DFT results

Calculations on InCuY2 (No. 225) with PET-OMat-S (machine-learned potential) yield an atomic volume of 24.2 Å³/atom.
With PET-OMat-S (machine-learned potential), we obtain for Sc2SnSeS3 (Cm) an atomic volume of 24.8 Å³/atom.
Calculations on CoCu2 (No. 164) with HSE (remark: doubtful) yield an atomic volume of 12.4 Å³/atom.
Calculations on Zr4Si3Ge5 (Cm) with HSE yield an atomic volume of 17.5 Å³/atom.
With MACE-MPA-0 (machine-learned potential), we obtain for Ga3ZnTi3Ge2 (No. 189) an atomic volume of 15.9 Å³/atom.
Calculations on ZnFe2Ti3 (No. 123) with r²SCAN yield an atomic volume of 13.5 Å³/atom.
With r²SCAN, we obtain for Al2ScN3 (No. 36) an atomic volume of 11.5 Å³/atom.
With PET-OMat-S (machine-learned potential), we obtain for SnPd2Cu (No. 225) an atomic volume of 15.8 Å³/atom.
With SevenNet-0 (machine-learned potential), we obtain for InAgTe2 (No. 5) an atomic volume of 35.2 Å³/atom. Experimentally, InAgTe2 (I-42d) has a volume of 33.02 Å³/atom (diffraction).
With PET-MAD-S 1.6 (machine-learned potential), we obtain for SnGaInCdAs4 (No. 82) an atomic volume of 26.9 Å³/atom.
Calculations on ScRh2Ge2 (I4/mmm) with PET-OMAD-S (machine-learned potential) yield an atomic volume of 16.3 Å³/atom.
Calculations on YHBr2 (No. 194) (-2.4% biaxial strain in the (0001) plane) with PET-MAD-S 1.6+D3(BJ) (machine-learned potential) yield an atomic volume of 21.2 Å³/atom.
Calculations on CuNiTi (No. 107) with r2SCAN+rVV10 yield an atomic volume of 12.5 Å³/atom.
Calculations on ZnAu2Ge (No. 225) with rSCAN yield an atomic volume of 17.1 Å³/atom.
Calculations on Ag4SrBa3Se6 (No. 8) with GGA-PBEsol yield an atomic volume of 26.6 Å³/atom.
Calculations on MgPt2In (I4/mmm) with SCAN+rVV10 yield an atomic volume of 15.9 Å³/atom.
Calculations on KGeO6I (P312) with LAK yield an atomic volume of 14.6 Å³/atom.
With r²SCAN, we obtain for Mn3Ge (I4/mmm) (-1% biaxial strain in the (100) plane) (remark: not the ground state) an atomic volume of 13.0 Å³/atom.
With PET-OMAD-S+D3(BJ) (machine-learned potential), we obtain for AlInSc2N4 (No. 65) an atomic volume of 10.6 Å³/atom.
With rSCAN, we obtain for ZnCsAs (No. 187) an atomic volume of 30.6 Å³/atom.
Calculations on MoVSi4 (No. 12) with r²SCAN yield an atomic volume of 13.0 Å³/atom.
With r2SCAN+D3(BJ), we obtain for H4SnP2F2 (No. 12) an atomic volume of 14.3 Å³/atom.
With r²SCAN, we obtain for ordered Sc0.5Ga0.5N (No. 129) an atomic volume of 10.5 Å³/atom.
Calculations on Cu4NiRh2 (No. 139) with r2SCAN+rVV10 yield an atomic volume of 13.3 Å³/atom.